First-principles data

KAlSeTe (I2_12_12_1, orthorhombic) was studied in PBEsol, where its total (electronic + ionic) dielectric constant equals 10.
Within r²SCAN+D3(BJ), Ac2SeSBr2 (P-4m2, tetragonal) (ε_biax = +1.5% in the (001) plane) is found to have an elastic strain energy of 4.895 meV/atom and an average in-plane stress (tensile positive) of 1.586 GPa.
In3GaTeSeS2 (Cm, monoclinic) was studied in rVV10, where its VRH shear modulus G equals 13.44 GPa, its Hill Young's modulus EH equals 34.57 GPa, its maximum zone-centre phonon frequency ω_max of the modelled cell equals 283.0 cm⁻¹, its Ga4TeSeS2–In4TeSeS2 mixing energy (Cm endmembers as reference) equals -0.643 meV/atom and its VRH Poisson's ratio equals 0.286.
MnP-type nickel monosilicide (Pnma, orthorhombic) (-1% uniaxial strain parallel to [100]) was studied in HSE06, where its average volume per atom equals 12 Å³ per atom. In experiments on unstrained NiSi (Pnma), the volume is 12.10 Å³/atom (diffraction).
Within PET-OMat-S (machine-learned potential), Sc4TiVPt6 (C2/m, monoclinic) is found to have a B0 of 142 GPa.
WTi4C5 (P-6m2, hexagonal) was studied in AM05 (remark: doubtful: it includes the strain energy of another functional's geometry), where its heat of formation equals -0.2 eV per atom.
ZnTa2O6 (P42/mnm) (+1.5% uniaxial strain along [001]) was studied in DD-r²SCANH, where its calculated direct gap Eg,dir equals 5.021 eV. When unstrained ZnTa2O6 (Pbcn) is measured, the band gap is 4.36 eV.
MoRu3 (Pmmn, orthorhombic) was studied in PBEsol, where its heat of formation equals 0.0 eV per atom.
Sr2ZnSe2F2 (P-4m2, tetragonal) was studied in LDA, where its average volume per atom equals 19 Å³ per atom.
Ti5V (P-62m) was studied in HSEsol+SOC, where its calculated band-gap energy equals 0.0 eV.
Within r²SCAN+D3(BJ), W2MoS6 (Cm, monoclinic) is found to have a lowest q = 0 optical phonon frequency ν_opt (minus sign if imaginary) of 112.3 cm⁻¹.
MgZn2S2Te (P3m1, trigonal) was studied in r2SCAN, where its heat of formation equals -1.0 eV per atom.